Simulation summary

crystal, symmetry, system, theory, remark, result, lab value
Ru₂PtAl₃, P4/mmm, -, rMS-RPBEl, doubtful: it includes the strain energy of another functional's geometry, formation energy per atom -0.89 eV/atom, -
Fr₂SnCl₄, I4/mmm, -, PET-MAD-S 1.6 (machine-learned potential), -, formation energy per atom -1.81 eV/atom, -
Pb₂Bi₂STe₄, R3m, -, r²SCAN+rVV10, -, direction-averaged hole mass mh (harmonic mean) 0.766 m_0, -
Fe₃NiB₂, Fmm2, -, DFT (r2SCAN), without LO-TO splitting, ω_max(Γ) 572 cm⁻¹, -
ordered Cd₀.₇₅Zn₀.₂₅S₀.₅Te₀.₅, R3m, -, PET-OMat-S (machine-learned potential), -, formation energy per atom -0.54 eV/atom, -
AgZnNO₄, I4̄, -, DFT (PBEsol), -, effective mass of electrons 0.39 m_0, -
HgPbS₂, P4̄m2, at 0.5 gigapascals, PET-OMAD-S (machine-learned potential), without LO-TO splitting, ω_max(Γ) 250 cm⁻¹, -
ScSF, P4/nmm, -, GAM, doubtful, average electronic part of the relative permittivity 8.069; isotropically averaged refractive index n(λ → ∞) 2.841, -
Hf₂IrNi₃, R3̄m, -, PET-OMat-S (machine-learned potential), without LO-TO splitting, ω_max(Γ) 341 cm⁻¹, -
Hf₂Ti₃Pt, R3̄m, -, PET-OMAD-S (machine-learned potential), without LO-TO splitting, ω_max(Γ) 321 cm⁻¹, -
ordered In₀.₅Al₁.₅BAs₃, P3m1, in the InAl₃B₂P₆ lattice, DFT (LDA), -, theoretical E_gap 0.00 eV, -
Sr3CaSO3, Amm2, -, MACE-MPA-0+D3(BJ) (machine-learned potential), -, maximum zone-centre phonon frequency ω_max of the modelled cell 373.8 cm⁻¹, -
sodium tin trichloride (NaSnCl₃), R3c, -, mBEEF, -, direction-averaged hole mass mh (harmonic mean) 1.874 m_0, -
TaAu₂Cu, P4mm, -, hybrid DFT (HSE06), doubtful: it includes the strain energy of another functional's geometry, formation energy per atom 0.02 eV/atom, -
ScMgAu₂, P4/mmm, -, hybrid DFT (HSE06), -, density of electronic states g(E) within roughly 0.2 eV on either side of the Fermi level 0.396 states/eV per atom; Hill shear modulus 37.26 GPa; E_Hill 98.10 GPa; elastic tensor component C11 120.2 GPa; elastic tensor component C12 73.25 GPa; elastic tensor component C13 73.19 GPa, -
ScTeH, P6̄m2, -, mTASK, -, effective mass of electrons 0.41 m_0, -
Mg2Sc6O, Fm-3m, -, DFT (LDA), -, cell volume per atom 19.4 Å^3/atom, -
Sn₂Ge₅C, Cmm2, -, DFT (PBEsol), -, cell volume per atom 22.3 Å^3/atom, -
ordered Cd₀.₆Zn₀.₄Se₀.₆S₀.₂Te₀.₂, Cm, -, CHGNet 0.3.0+D3(BJ) (machine-learned potential), -, lowest zone-centre optic mode frequency (negative when imaginary) 23.66 cm⁻¹, -
MnRh₂In, R3̄m, -, DFT (r2SCAN), -, theoretical E_gap 0.00 eV, -
Y₂ScCu₃O₆, C2/m, -, DFT (r2SCAN), -, lowest zone-centre optic mode frequency (negative when imaginary) 41.86 cm⁻¹; average electronic part of the relative permittivity 4.913; isotropically averaged refractive index n(λ → ∞) 2.217, -
HfAuNiZn, F-43m, -, DFT (r2SCAN), without LO-TO splitting, ω_max(Γ) 155 cm⁻¹, -
SrLa2S2H4, I4/mmm, -, SOGGA, without LO-TO splitting, ω_max(Γ) 1022 cm⁻¹, -
orthorhombic SiS2, Ibam, -1% uniaxial strain along [100], HSE06+D3, -, cell volume per atom 26.0 Å^3/atom, unstrained SiS2 (Ibam): volume = 24.65 Å³/atom (diffraction)